Crystal; Space group; System; Method; Calculated energy gap [eV]; lab value
Cs2PdS2; Immm, orthorhombic; -; HSE; 2.2; -
TiSn2; I4/mcm, tetragonal; -; HSE; 0.0; -
Al3P2As; I-4m2, tetragonal; biaxially strained by +1% in the (110) plane, cell otherwise fixed; HSE06@PBE; 2.1; -
ordered WSe1.5Te0.5; P3m1, trigonal; biaxially strained by +3% in the (0001) plane, cell otherwise fixed; evGW0@r²SCAN; 0.8; -
TaNbO2Br4I2; Cm; -; GGA-PBEsol; 0.9; -
Zn3Ir; I4/mmm, tetragonal; -; LDA; 0.0; -
CsBr2; C2/m, monoclinic; -; SG4; 2.1; -
SrZn2Al2; I4/mmm, tetragonal; at the lattice parameters of LaZn2Al2; HSE; 0.0; -
K3RbBeAs2; R3m; -; mTASK; 4.0; -
Sr2CaS3; P-3m1, trigonal; -; DD-RSH-CAM; 4.0; -
delafossite PdCoO2; R-3m, rhombohedral; +0.75% axial strain in the [1-100] direction; HSE; 0.0; unstrained PdCoO2 (delafossite, R-3m): band gap 0 eV (metallic, no gap)
In2P2S2Te5Se; P1; -; DD-RSH-CAM; 1.5; -